Computed values

According to r²SCAN+D3(BJ), ZrSeS [P2/m] has a lattice constant a of 6.042 Å, a lattice constant b of 3.725 Å, a lattice constant c of 6.448 Å, a density of 4.629 g/cm³, a mean distance to the nearest neighbour of 2.605 Å and a β of the conventional cell of 91.13 °.
According to r²SCAN+D3(BJ), 3R-WS2 [R3m] has a lattice constant a of 3.169 Å, a lattice constant c of 18.58 Å, a density of 7.643 g/cm³, a mean distance to the nearest neighbour of 2.404 Å and a mean distance from W to its 6 nearest neighbours of 2.404 Å. In experiments on WS2 (R3m), a = 3.16, c = 18.45 Å (3R) and the density is 7.73 g/cm³ (3R).
At the PBEsol level, KGdS2 [R-3m, No. 166] shows a lattice constant a of 4.040 Å, a lattice constant c of 21.74 Å, a density of 4.223 g/cm³, a mean distance to the nearest neighbour of 2.864 Å and a mean distance from S to its 3 nearest neighbours of 2.762 Å. As measured, it has a = 4.075, c = 21.89 Å (α-NaFeO2 type, X-ray diffraction).
According to PBEsol, MoAu3 [I4/mmm, No. 139] has a lattice constant a of 4.184 Å, a lattice constant c of 7.551 Å, a density of 17.25 g/cm³, a mean distance to the nearest neighbour of 2.818 Å and a mean distance from Au to its 12 nearest neighbours of 2.865 Å.
According to r²SCAN+D3(BJ), InGaSe3 [R3m, No. 160] has a lattice constant a of 3.921 Å, a lattice constant c of 28.69 Å, a density of 5.498 g/cm³, a mean distance to the nearest neighbour of 2.495 Å and a mean distance from Ga to its 4 nearest neighbours of 2.453 Å.
At the r2SCAN level, half-Heusler YbPtSb shows a lattice constant a of 6.571 Å, a density of 11.47 g/cm³, a mean distance to the nearest neighbour of 2.846 Å and a mean distance from Pt to its 8 nearest neighbours of 2.846 Å. Experiment gives YbPtSb (F-43m) a = 6.47 Å (half-Heusler MgAgAs type, X-ray diffraction).
At the HSE06 level, CsKV2N4 [F-43m, No. 216] shows a lattice constant a of 8.225 Å, a density of 3.939 g/cm³, a mean distance to the nearest neighbour of 2.187 Å and a mean distance from V to its 4 nearest neighbours of 1.781 Å.
At the HSE06 level, RbKCdO2 [I4mm, No. 107] shows a lattice constant a of 4.047 Å, a lattice constant c of 14.39 Å, a density of 3.788 g/cm³, a mean distance to the nearest neighbour of 2.282 Å and a mean distance from Rb to its 5 nearest neighbours of 2.876 Å.
At the r2SCAN level, TaMo3 [Fm-3m] shows a lattice constant a of 6.365 Å, a density of 12.07 g/cm³, a mean distance to the nearest neighbour of 2.756 Å and a mean distance from Mo to its 8 nearest neighbours of 2.756 Å.
According to r²SCAN+D3(BJ), CuSF [C2/m, No. 12] (remark: doubtful) has a lattice constant a of 4.693 Å.
At the PBEsol level, Co3Ga [I4/mmm, No. 139] shows a lattice constant a of 3.618 Å, a density of 9.200 g/cm³, a mean distance to the nearest neighbour of 2.482 Å and a mean distance from Ga to its 12 nearest neighbours of 2.508 Å.
At the r2SCAN level, alpha-TiAu shows a lattice constant a of 3.327 Å, a lattice constant c of 6.091 Å, a density of 12.06 g/cm³, a mean distance to the nearest neighbour of 2.722 Å and a mean distance from Au to its 14 nearest neighbours of 2.992 Å. In the lab, it shows a = 3.33 Å (TiCu type (B11), room-temperature phase).
According to r2SCAN, Ta2V2GeSi [P4mm, No. 99] has a lattice constant a of 3.562 Å, a lattice constant c of 7.029 Å, a density of 10.51 g/cm³, a mean distance to the nearest neighbour of 2.557 Å and a mean distance from Ta to its 5 nearest neighbours of 2.635 Å.
According to r2SCAN, YTaIr2Sb2 [Pmn2_1, No. 31] has a lattice constant a of 4.491 Å, a lattice constant b of 9.041 Å, a lattice constant c of 6.356 Å, a density of 11.55 g/cm³, a mean distance to the nearest neighbour of 2.639 Å and a mean distance from Y to its 10 nearest neighbours of 3.066 Å.
According to r2SCAN, TaMoCr2C2 [Pm, No. 6] has a lattice constant a of 4.614 Å, a lattice constant b of 2.943 Å, a lattice constant c of 5.073 Å, a density of 9.794 g/cm³, a mean distance to the nearest neighbour of 2.026 Å and a β of the conventional cell of 94.80 °.
According to HSE06+D3, a 2D sheet of Ca2In2S5 (parallel-stacked bilayer, S on top of S) has a lattice constant a of 4.006 Å, a mean distance to the nearest neighbour of 2.543 Å, a height between the outermost atoms of 30.13 Å and a spacing of the two layers' centres of 16.99 Å.
According to r2SCAN, MnCu5 [Amm2] (remark: not the ground state) has a lattice constant a of 4.186 Å, a lattice constant b of 2.622 Å, a lattice constant c of 13.19 Å, a density of 8.549 g/cm³, a mean distance to the nearest neighbour of 2.524 Å and a mean distance from Cu to its 12 nearest neighbours of 2.571 Å.
At the r2SCAN level, CdTiGa2 [P4/mmm, No. 123] shows a lattice constant a of 4.115 Å, a lattice constant c of 3.943 Å, a density of 7.455 g/cm³, a mean distance to the nearest neighbour of 2.850 Å and a mean distance from Ga to its 12 nearest neighbours of 2.870 Å.
At the PBEsol level, CrMnAs2 [Pmn2_1, No. 31] shows a lattice constant a of 3.244 Å, a lattice constant b of 5.562 Å, a lattice constant c of 6.110 Å, a density of 7.736 g/cm³, a mean distance to the nearest neighbour of 2.358 Å and a mean distance from As to its 8 nearest neighbours of 2.547 Å.
According to PBEsol, purple plague (AuAl2) has a lattice constant a of 6.001 Å, a density of 7.711 g/cm³, a mean distance to the nearest neighbour of 2.599 Å and a mean distance from Al to its 4 nearest neighbours of 2.599 Å. Experiment gives AuAl2 (Fm-3m) a = 5.999 Å (CaF2 type) and a density of 7.5 g/cm³ (C1).
According to PBEsol, K2RuI6 [Fm-3m, No. 225] has a lattice constant a of 10.93 Å, a density of 4.782 g/cm³, a mean distance to the nearest neighbour of 2.935 Å and a mean distance from K to its 12 nearest neighbours of 3.866 Å.
According to r2SCAN, LiYCu2P2 [P-3m1, No. 164] has a lattice constant a of 3.963 Å, a lattice constant c of 6.600 Å, a density of 5.270 g/cm³, a mean distance to the nearest neighbour of 2.457 Å and a mean distance from Y to its 14 nearest neighbours of 3.059 Å.
At the r2SCAN level, CaMgCu2 [P4/mmm, No. 123] shows a lattice constant a of 3.351 Å, a lattice constant c of 6.639 Å, a density of 4.264 g/cm³, a mean distance to the nearest neighbour of 2.768 Å and a mean distance from Ca to its 14 nearest neighbours of 3.205 Å.
At the r2SCAN level, niobium diarsenide [C2/m, No. 12] shows a lattice constant a of 9.370 Å, a lattice constant b of 3.416 Å, a lattice constant c of 7.834 Å, a density of 7.386 g/cm³, a mean distance to the nearest neighbour of 2.608 Å and a β of the conventional cell of 119.5 °. In experiments on it, a = 9.402, b = 3.395, c = 7.821 Å (powder X-ray diffraction, on the paper's own axes) and the density is 7.41 g/cm³ (monoclinic).
At the r²SCAN+D3(BJ) level, a 2D sheet of Ni3GeTe2 (bilayer, parallel stacking, Te over Ge) shows a lattice constant a of 3.898 Å, a mean distance to the nearest neighbour of 2.459 Å, a height between the outermost atoms of 13.40 Å and a spacing of the two layers' centres of 8.250 Å.
At the r2SCAN level, YZn2Ga2 [P4/nmm, No. 129] shows a lattice constant a of 4.085 Å, a lattice constant c of 10.73 Å, a density of 6.663 g/cm³, a mean distance to the nearest neighbour of 2.590 Å and a mean distance from Ga to its 4 nearest neighbours of 2.511 Å.
According to r2SCAN, NbW2Al [P4/mmm] has a lattice constant a of 4.308 Å, a lattice constant c of 3.466 Å, a density of 12.59 g/cm³, a mean distance to the nearest neighbour of 2.765 Å and a mean distance from W to its 14 nearest neighbours of 2.945 Å.
According to r2SCAN, Y2AuZn [Pmma, No. 51] has a lattice constant a of 5.040 Å, a lattice constant b of 3.587 Å, a lattice constant c of 10.10 Å, a density of 8.005 g/cm³, a mean distance to the nearest neighbour of 3.053 Å and a mean distance from Au to its 8 nearest neighbours of 3.092 Å.
According to r2SCAN, A15 Ti3Pt has a lattice constant a of 5.026 Å, a density of 8.862 g/cm³, a mean distance to the nearest neighbour of 2.587 Å and a mean distance from Pt to its 12 nearest neighbours of 2.809 Å. As measured, Ti3Pt (Pm-3n) has a = 5.032 Å (A15).
According to r2SCAN, TaZn3 [P-6m2, No. 187] has a lattice constant a of 2.837 Å, a lattice constant c of 8.879 Å, a density of 10.12 g/cm³, a mean distance to the nearest neighbour of 2.716 Å and a mean distance from Zn to its 12 nearest neighbours of 2.784 Å.
According to PBEsol, LaCuO3 [R-3c] has a lattice constant a of 5.480 Å, a lattice constant c of 13.04 Å, a density of 7.361 g/cm³, a mean distance to the nearest neighbour of 2.042 Å and a mean distance from La to its 9 nearest neighbours of 2.617 Å. In the lab, it shows a = 5.499, c = 13.217 Å (diffraction).
According to r2SCAN, BaNiSn [C2/m, No. 12] (remark: doubtful) has a lattice constant a of 12.71 Å, a lattice constant c of 6.030 Å and a mean distance from Ba to its nearest neighbour of 2.987 Å.